BiAuCl6 (P-1): calculated and measured properties

### Volume
| source | value | notes |
|---|---|---|
| r2SCAN+rVV10 | 26.44 Å³/atom | calculated |
| lab | 27.10 Å³/atom | diffraction |